PtHgIn in P3m1, No. 156, -3.6% biaxial (0001) strain at constant perpendicular cell length by CHGNet 0.3.0 (machine-learned potential) → strain energy 33.00 meV atom⁻¹, average in-plane stress (σ$_{xx}$ + σ$_{yy}$)/2 (tensile > 0) -7.040 GPa
ThZn2 in P6/mmm, +1.2% shear strain between [1-100] and [11-20] by PET-MAD-S 1.6 (machine-learned potential) → wavenumber of the lowest-lying optical phonon at the Brillouin zone centre (negative if imaginary) 98.25 1/cm
ordered TiSi$_{0.625}$Ge$_{0.375}$ in Pm, No. 6 by GGA-PBE → mean atomic volume 15.6 Å3/atom
PbSb2O6-type calcium metaantimonate by HSE06 hybrid DFT → theoretical E$_g$^dir 4.878 eV
SrSc2ZrO6 in R32 by GGA-PBE → theoretical E$_g$^dir 3.237 eV
ordered Li$_4$Si$_{0.5}$Ge$_{0.5}$O$_4$ in Amm2, No. 38, +1% axial strain in the [010] direction by GGA-PBE → CBM effective mass 0.65 m_e
Al$_2$B$_3$N$_3$P$_2$ in Cm, No. 8, P = 20 GPa by LAK (remark: doubtful) → hole effective mass (harmonic mean over directions) 0.440 m_e
CsCl-type MnHg in Pm$\bar{3}$m, No. 221 by r2SCAN+rVV10 → magnetic moment 0.00 μB/atom
rhombohedral Sb in R-3m, +2.25% biaxial strain in the (11-20) plane by PET-MAD-S 1.6 (machine-learned potential) → mean atomic volume 32.7 Å3/atom; vs lab value: unstrained Sb (R-3m): volume 30.20 Å³/atom (diffraction)
MgO (magnesium oxide), two-dimensional (2D) nanosheet by DFT-LDA → E$_{vac}$ − E$_{CBM}$ 2.24 eV
Ti$_2$MnFe in P4/mmm, No. 123 by GGA-PBE → bulk elastic modulus 181 GPa
Tl$_6$TeO$_6$ in R$\bar{3}$, No. 148, +0.75% axial strain in the [1$\bar{1}$00] direction by GGA-PBE → theoretical bandgap 1.51 eV